Q: What does SCAN+rVV10 give for double antiperovskite Na6OSI2?
A: The formation energy is -1.47 eV per atom.

Q: What does PBEsol+DMFT give for TiNb3B4 (space group Cm, No. 8)?
A: The largest lasting moment of a d shell in the paramagnet is 0.056 μB, the largest instantaneous moment of a d shell is 1.690 μB and the mass enhancement of the quasiparticles is 1.085.

Task: estimate the DFT (PBEsol) result for NbPd4 (space group I4/m, No. 87) ((001) biaxial strain, ε = -1.5%) (remark: without LO-TO splitting).
Answer: highest zone-center phonon frequency 208 cm⁻¹

Task: estimate the DFT (r2SCAN) result for Ta2V3Ni (space group R-3m, No. 166).
Answer: resistivity from phonons at 300 K (in the basal plane) 56.73 μΩ cm, resistivity from phonons at 300 K (along c) 59.48 μΩ cm, electron-phonon coupling constant λ 0.632 and electrons' mean free path at 300 K 1.989 nm

Q: What does DFT (r2SCAN) give for Au4Pd3 (space group I4/mmm, No. 139) (cell parameters taken from Au4Cu3)?
A: The density of states within about 0.2 eV of the Fermi level is 0.576 states/eV per atom.

Q: What does hybrid DFT (HSE06) give for Ag2ZnSiO4 (space group Pc, No. 7) (ε_[001] = +0.5%, uniaxial)?
A: The longest distance from O to its first shell of neighbours is 1.642 Å and the mean transverse strain is -0.198 %.

Q: What does vdW-DF2 give for IrAg2Cu3 (space group P2/m, No. 10)?
A: The computed band gap is 0.00 eV.

Task: estimate the HISS+SOC result for La4Sc4SeS (space group C2/m, No. 12).
Answer: computed band gap 0.00 eV

In experiments on SrPbO3 (Pnma), the formation enthalpy is -949.4 kJ/mol (powder, 298.15 K, isoperibol solution calorimetry in 6M HCl).
Q: What does mBEEF give for orthorhombic SrPbO3 (remark: doubtful: it includes the strain energy of another functional's geometry)?
A: The formation energy is -1.94 eV per atom.

Task: estimate the DFT (r2SCAN) result for CdZn5S4Se2 (space group P3m1, No. 156) (under an applied pressure of 2 GPa).
Answer: volume 20.9 Å³ per atom

Task: estimate the DFT (LDA) result for Cd2HgS2Te (space group I-4m2, No. 119).
Answer: elastic constant C44 20.82 GPa, Poisson's ratio (Hill average) 0.374, longitudinal speed of sound in a polycrystal 3.523 km/s, transverse speed of sound in a polycrystal 1.582 km/s and elastic Debye temperature 176.3 K

Q: What does mBEEF give for Rh2CdGa3 (space group Fmmm)?
A: The density of states within about 0.2 eV of the Fermi level is 0.389 states/eV per atom.

Measurements on SeO2 (P42/mbc) find a refractive index of 1.76 (at 589 nm).
Task: estimate the G0W0+BSE result for SeO2 (space group Aea2, No. 41).
Answer: binding energy of the lowest direct exciton 1.633 eV, energy of the lowest bright exciton 3.268 eV and refractive index at 589 nm with excitons 2.000

Q: What does DFT (r2SCAN) give for SrCa3Te2S2 (space group Cmmm, No. 65) ((001) biaxial strain, ε = -0.75%)?
A: The volume is 28.9 Å³ per atom.

Task: estimate the hybrid DFT (HSE06) result for CaN6 (space group Fddd, No. 70) (cell parameters taken from SrN6).
Answer: computed smallest direct gap 4.641 eV

Q: What does DFT (PBEsol) give for CdZn3Se3Te (space group Cm, No. 8) (ε_[001] = +3%, uniaxial)?
A: The volume is 25.4 Å³ per atom.

Task: estimate the PET-OMAD-S (machine-learned potential) result for Mg2Zn4Se3Te3 (space group P3m1).
Answer: volume 26.6 Å³ per atom

Q: What does HSE12s give for NaBiF4 (space group I41/amd)?
A: The volume is 14.2 Å³ per atom.

Q: What does HSE06+D3 give for Hf2ZrS3Se3 (space group P3m1, No. 156) (under an applied pressure of 0.5 GPa)?
A: The computed smallest direct gap is 1.694 eV.

Q: What does DFT (r2SCAN) give for In4Al2NAs5 (space group Pm)?
A: The mean distance from As to its 4 nearest neighbours is 2.556 Å.

Task: estimate the hybrid DFT (HSE06) result for Cu2GeS3 (space group Imm2, No. 44) (-2.25% [010] uniaxial strain, lateral dimensions fixed).
Answer: lowest optical phonon at the zone centre (negative if imaginary) 67.62 cm⁻¹

Q: What does vdW-DF2 give for MoV2S4Se2 (space group P-3m1, No. 164) (remark: doubtful)?
A: The volume is 21.1 Å³ per atom.

Q: What does SevenNet-l3i5 (machine-learned potential) give for MgSnZn3O5 (space group Imm2)?
A: The formation energy is -1.53 eV per atom.

Q: What does PBEsol+SOC give for Sc4Zr2Bi2ON (space group I4/mmm)?
A: The computed band gap is 0.00 eV.

Task: estimate the hybrid DFT (HSE06) result for Rb2AgInI4 (space group P2/m, No. 10).
Answer: computed smallest direct gap 3.409 eV

Q: What does hybrid DFT (HSE06) give for ZrTaN (space group P4/nmm, No. 129)?
A: The density of states within about 0.4 eV of the Fermi level is 0.332 states/eV per atom.

Q: What does B3PW91 give for BaHfIrAl (space group F-43m, No. 216)?
A: The onset of strong absorption (10 per μm) is 1.542 eV, the reflectance at 589 nm is 61.07 %, the refractive index at 589 nm is 6.083, the extinction coefficient at 589 nm is 3.512, the refractive index at 193 nm is 1.578 and the extinction coefficient at 193 nm is 2.093.

Q: What does rMS-RPBEl give for Pd3Zn (space group P-6m2)?
A: The formation energy is -0.24 eV per atom.

Q: What does r2SCAN+D3(BJ)-ATM give for layered LiNbO2 (ε_[11-20] = -3%, uniaxial)?
A: The lowest optical phonon at the zone centre (negative if imaginary) is 73.41 cm⁻¹, the mean electronic relative permittivity is 8.187 and the long-wavelength refractive index (mean over directions) is 2.861.

Task: estimate the PBE0+SOC result for Ca2ThS4 (space group Cmmm) (-3% uniaxial strain along [001]).
Answer: computed smallest direct gap 4.117 eV

Q: What does SCAN0 give for KLiMgTe2 (space group P3m1, No. 156)?
A: The computed band gap is 3.64 eV.

Q: What does DFT (r2SCAN) give for Ta3Pd2 (space group I4/mmm)?
A: The volume is 16.7 Å³ per atom.